Computed values

spherocobaltite (cobalt(II) carbonate); LAK (remark: in its own antiferromagnetic order); net moment 0.00 μB/atom
dicobalt boride (space group I4/mcm); revTPSS; net moment 0.73 μB/atom; vs expt.: net moment = 0.54 μB/atom (at a low temperature, by magnetometry, on a single crystal)
GdFeO3 (space group Pnma); HSEsol (remark: in its own antiferromagnetic order); net moment 0.00 μB/atom; vs expt.: saturation moment per atom = 0.0098 μB (orthoferrite, in a saturating field, weak ferromagnetic moment of canted antiferromagnet)
alpha-calcium; r2SCANh; net moment 0.00 μB/atom
TiAl3-type Pd3Ta; vdW-DF2; net moment 0.00 μB/atom
CrCl3 (space group C2/m); r2SCAN+D3 (remark: D3 may have made this false); net moment 0.75 μB/atom; vs expt.: CrCl3 (rhombohedral low-temperature phase, R-3): saturation moment per atom = 0.75 μB (in a saturating field, 2 K, magnetization)
MnGeO3 (space group Pbca); DFT-PBEsol (remark: in its own antiferromagnetic order); net moment 0.00 μB/atom
Cr7C3 (space group Pnma); RPBE; net moment 0.00 μB/atom
chalcopyrite AgFeSe2 (space group I-42d); r2SCAN0 (remark: in its own antiferromagnetic order); net moment 0.00 μB/atom
Heusler Co2FeGa; HSEsol; net moment 1.36 μB/atom; vs expt.: saturation moment per atom = 1.29 μB
ferberite (iron(II) tungstate); revTPSS (remark: in its own antiferromagnetic order); net moment 0.00 μB/atom
hexagonal vanadium diboride; r2SCAN+D4; net moment 0.00 μB/atom
tetragonal Ge3Nb5; LAK; net moment 0.00 μB/atom
alpha-manganese sulphate; revTPSS (remark: in its own antiferromagnetic order); net moment 0.00 μB/atom
cobalt phosphorus trisulfide (space group C2/m); revPBE+D3 (remark: in its own antiferromagnetic order); net moment 0.00 μB/atom
AgCs2F4 (space group Cmce); MS2; net moment 0.14 μB/atom; vs expt.: saturation moment per atom = 0.1286 μB (saturation magnetization)
titanium oxybromide (space group Pmmn); revPBE (remark: in its own antiferromagnetic order); net moment 0.00 μB/atom
Heusler HfInPd2; DFT (r2SCAN); net moment 0.00 μB/atom
TiOCl (space group Pmmn); DFT-PBE; net moment 0.00 μB/atom
As2EuIn2 (space group P63/mmc); DFT (LDA); net moment 1.40 μB/atom; vs expt.: saturation moment per atom = 1.4 μB (hexagonal, single crystal, in a saturating field, 5 K, SQUID magnetisation)
Ti3GeC2 (space group P63/mmc); BLYP; net moment 0.00 μB/atom
HfMo2 (space group Fd-3m); RPBE; net moment 0.00 μB/atom
cuprous chromite (space group R-3m); optB88-vdW (remark: in its own antiferromagnetic order); net moment 0.00 μB/atom
hcp scandium; vdW-DF2; net moment 0.00 μB/atom
Mo3Ni2O8 (space group P63mc); r2SCAN+rVV10 (remark: in its own antiferromagnetic order); net moment 0.00 μB/atom
BaCoF4 (space group Cmc21); DFT (LDA) (remark: in its own antiferromagnetic order); net moment 0.00 μB/atom
perovskite KCoF3 (space group Pm-3m); DFT (r2SCAN) (remark: in its own antiferromagnetic order); net moment 0.00 μB/atom
Fe2B2O5 (space group P-1); BLYP (remark: in its own antiferromagnetic order); net moment 0.00 μB/atom
MnPd (space group Pm-3m); MS2 (remark: in its own antiferromagnetic order); net moment 0.00 μB/atom
Cs2CuCl4 (space group Pnma); vdW-DF-cx (remark: in its own antiferromagnetic order); net moment 0.00 μB/atom; vs expt.: Cs2CuCl4 (I4/mmm): saturation moment per atom = 0.1457 μB (along c, 2 K, magnetometry)
lithium copper vanadate (space group Imma); DFT (r2SCAN) (remark: in its own antiferromagnetic order); net moment 0.00 μB/atom; vs expt.: saturation moment per atom = 0.1643 μB (single crystal, in a saturating field, along c, 1.3 K, pulsed-field magnetisation)
Nd3Te4 (space group I-43d); r2SCAN0 (remark: 4f moments left out); net moment 0.05 μB/atom